Simulation summary

[r²SCAN] Ni2SnSb (space group #187), +2.4% equibiaxial strain in (0001), other strain components zero: ⟨d_NN⟩ = 2.577 Å, min. Sn–1NN distance = 2.656 Å, largest Sn–ligand distance in the first coordination shell = 2.656 Å
[HSE] Ca3SiF2 (space group #63) (remark: doubtful): hole effective mass (harmonic mean over directions) = 0.466 m₀
[r²SCAN] Ba4Pt2ZnCuSb4 (space group #44): crystal density = 7.153 g/cm3, ⟨d_NN⟩ = 2.931 Å, unit-cell parameter a = 4.619 Å, unit-cell parameter b = 19.57 Å, c-axis length = 7.991 Å, average distance between Cu and its 3 nearest neighbours = 2.632 Å
[DFT-LDA] rock-salt InAs, (001)-plane biaxial strain: +1%: density of states N(E) averaged over approximately E_F ± 0.2 eV = 0.596 states/eV per atom, avg. Fermi velocity v_F = 8.359 10⁵ m/s
[mTASK] CrCl3 (space group #167), lattice fixed to that of MoCl3: calculated lowest direct band-gap energy E_dir = 1.865 eV; vs experimental value: unstrained CrCl3 (monoclinic layered, C2/m): optical gap 3.1 eV (optical transmission)
[WC] KCdClBr2 (space group #11): calculated E_gap = 3.09 eV
[sX-LDA] Pt4S2Se5Te (space group P3m1), +0.5% biaxial strain in the (0001) plane: calculated E_gap = 0.00 eV
[GGA-PBEsol] AlScIn2N4 (space group #8): static ε_r = 43.5
[SevenNet-0 (machine-learned potential)] Ba4Pd4Te3Se (space group Imm2): formation energy from the elements = -1.20 eV atom⁻¹
[GGA-PBEsol] KInSi (space group #187): bulk modulus B_0 = 29 GPa
[GGA-PBEsol] BaLaCuO4 (space group #107), (001)-plane biaxial strain: +2%: density of states N(E) averaged over approximately E_F ± 0.2 eV = 0.235 states/eV per atom, elastic strain energy = 5.746 meV per atom, average in-plane normal stress (+ tensile, − compressive) = 3.422 GPa
[r2SCAN+D3(BJ)] rock-salt MgSe (space group #225): calculated E_gap = 2.51 eV; vs experimental value: MgSe (zinc blende, F-43m): band gap 4.05 eV (300 K)
[SevenNet-l3i5+D3(BJ) (machine-learned potential)] AuTaO3 (space group R-3c) (remark: without LO-TO splitting): highest-frequency Γ mode without LO–TO splitting = 831 cm⁻¹
[PET-MAD-S 1.6 (machine-learned potential)] Mg2SnGeP4 (space group I-4): elastic constant C44 = 41.19 GPa, isotropic Poisson ratio (VRH) = 0.297, longitudinal sound velocity v_l (polycrystalline) = 5.638 km s⁻¹, v_t (polycrystal) = 3.030 km s⁻¹, Debye characteristic temperature from elastic data = 350.9 K
[HSE] Ti6N (space group #162) (remark: without LO-TO splitting): highest-frequency Γ mode without LO–TO splitting = 560 cm⁻¹
[DFT-LDA] YIn (space group #166): mean atomic volume = 24.4 Å3/atom; vs experimental value: YIn (Pm-3m): volume 27.65 Å³/atom (diffraction)
[r²SCAN] Ta3Nb3As3Sb2P (space group C2), at 2 GPa: unit-cell parameter a = 4.977 Å, unit-cell parameter b = 11.82 Å, c-axis length = 7.829 Å, crystal density = 10.02 g/cm3, ⟨d_NN⟩ = 2.603 Å, min. Nb–1NN distance = 2.588 Å
[DSH] Sr3PBr3 (space group Pm-3m): calculated E_gap = 3.09 eV
[EAM (force field)] TiAgCu4 (space group #216), applied [001]–[110] shear of +1.5%: min. optical phonon freq. at Γ (imag. as negative) = 55.09 cm⁻¹
[r²SCAN] SrGeSeO6 (space group #149) (remark: without LO-TO splitting): highest-frequency Γ mode without LO–TO splitting = 738 cm⁻¹
[GGA-PBEsol] PbCdSe2 (space group #166), uniaxial strain ε = +1% along [0001]: min. optical phonon freq. at Γ (imag. as negative) = 62.24 cm⁻¹, Tr(κ_L)/3 at 300 K = 1.369 W m-1 K-1, κ_L perpendicular to c at 300 K = 1.294 W m-1 K-1, κ_L,c(300 K) = 1.520 W m-1 K-1, κ_l,avg (300 K, no isotope scattering) = 1.373 W m-1 K-1
[HISS] TaW3 (space group Immm), -1% biaxial strain in the (001) plane: calculated E_gap = 0.00 eV
[r²SCAN] Ru2Rh4In5Ga (space group #107), uniaxial strain ε = +2% along [110]: density of states N(E) averaged over approximately E_F ± 0.4 eV = 0.385 states/eV per atom, elastic strain energy = 2.964 meV per atom, σ (uniaxial, tension positive) = 2.961 GPa
[HSE] Mg2CdHgZnSe5 (space group #8), lattice fixed to that of Mg2CdHgZnS5: calculated E_gap = 2.39 eV